Calculated properties

## WFe [Cmmm], -2% uniaxial strain along [001]
DFT-PBEsol results
theoretical bandgap: 0.0 eV

## diamond (C), -1% [110] uniaxial strain
DFT-r2SCAN results
lowest optical phonon frequency at Γ (imaginary shown as negative): 1323 1/cm
average high-frequency dielectric constant: 5.766
directionally averaged long-wavelength refractive index: 2.401
experimental value: unstrained C (diamond, Fd-3m): electronic permittivity 5.7 (square of refractive index), refractive index 2.4 (visible)

## Ga1 Sb1 [F-43m], at the lattice parameters of InSb
DFT-PBEsol results
bulk modulus B: 17 GPa
experimental value: unstrained Ga1 Sb1 (zincblende, F-43m): bulk modulus 56 GPa

## In1 S1, 2D form
DFT-PBE results
ionization potential (IP): 6.5 eV

## O8 Si1 Sn1 Zn4 [F-43m]
DFT-r2SCAN results
average electron effective mass: 0.27 m_0

## Co7Cu [C2/m]
vdW-DF-C09 results
theoretical bandgap: 0.0 eV

## Hf1 O8 Si1 Zr2 [I-42m]
MACE-MPA-0 (machine-learned potential) results
isotropic shear modulus μ (Hill approximation): 30.04 GPa
E_VRH: 86.11 GPa
elastic tensor component C11: 335.7 GPa
elastic tensor component C12: 212.4 GPa
elastic tensor component C13: 132.9 GPa
elastic tensor component C33: 318.3 GPa

## Al1 In1 N2 [R3m]
DFT-PBE results
atomic volume: 13 Å³ per atom

## chalcopyrite CuInSe2 [I-42d], -0.75% biaxial strain in the (001) plane
PET-OMat-S+D3(BJ) (machine-learned potential) results
remark: without LO-TO splitting
highest phonon wavenumber at q = 0 (without LO–TO splitting): 215 1/cm
experimental value: unstrained CuInSe2 (I-42d): highest zone-centre phonon 212 cm⁻¹ (unpolarised far-infrared reflectivity)

## Ge2 In1 Sb1 Te5 [P3m1]
rVV10 results
atomic volume: 31 Å³ per atom

## Ga2NAs [Cm], -0.5% biaxial strain in the (001) plane
DFT-r2SCAN results
average DOS within approximately ±0.4 eV of the Fermi level: 0.056 states/eV per atom
elastic strain energy: 0.523 meV atom⁻¹
mean biaxial stress (tension positive): -0.964 GPa

## Mg1 O2 Zn1 [P3m1], under biaxial strain of +2% in the (0001) plane
WC results
atomic volume: 12 Å³ per atom

## Fe6 Si6 Ti1 [P6/mmm]
DFT-PBEsol results
remark: doubtful: it includes the strain energy of another functional's geometry
formation energy from the elements: -0.6 eV/atom

## BP [Fmm2]
rVV10 results
atomic volume: 17 Å³ per atom
experimental value: BP (F-43m): volume 11.68 Å³/atom (diffraction)

## sulvanite-type Cu3TaSe4 [P-43m]
DFT-PBE results
lowest optical phonon frequency at Γ (imaginary shown as negative): 70.57 1/cm
average high-frequency dielectric constant: 6.836
directionally averaged long-wavelength refractive index: 2.615
birefringence (ne − no): 0.000

## Ag1 Mo3 [Pm-3m]
DFT-PBE results
average DOS within approximately ±0.2 eV of the Fermi level: 0.629 states/eV per atom
mean Fermi velocity ⟨vF⟩: 6.144 10⁵ m/s
isotropic shear modulus μ (Hill approximation): 85.25 GPa
E_VRH: 226.6 GPa
elastic tensor component C11: 271.3 GPa
elastic tensor component C12: 195.2 GPa

## Cu2 Rh1 [I4/mmm]
DFT-PBEsol results
remark: doubtful
maximum spin magnetic moment on a single atom: 0.001 μB

## Hg2MgSeTe2 [Imm2]
PET-OMat-S (machine-learned potential) results
formation energy from the elements: -0.4 eV/atom

## CdMnPI [Cm]
DFT-PBEsol results
net spin moment: 0.0 μB/atom

## Hf2 Pt1 Zn1 [P4mm], at the lattice parameters of Ti₂PtZn
DFT (LDA) results
average DOS within approximately ±0.2 eV of the Fermi level: 0.522 states/eV per atom
mean Fermi velocity ⟨vF⟩: 4.529 10⁵ m/s

## CuPt-ordered InGaSb₂ [R3m]
rSCAN results
remark: doubtful: it includes the strain energy of another functional's geometry
formation energy from the elements: -0.2 eV/atom

## Na1 Si1 [C2/c], under biaxial strain of +0.8% in the (001) plane
DFT-PBEsol results
theoretical bandgap: 1.1 eV

## Cd1 Mg2 Se5 Zn2 [R3m]
DFT-PBEsol results
hole effective mass (harmonic mean over directions): 0.363 m_0

## Al1 Cl3 [C2/m], (001) biaxial strain, ε∥ = +2%, ε⊥ = 0
revPBE+D3(BJ) results
elastic strain energy: 5.398 meV atom⁻¹
mean biaxial stress (tension positive): 1.935 GPa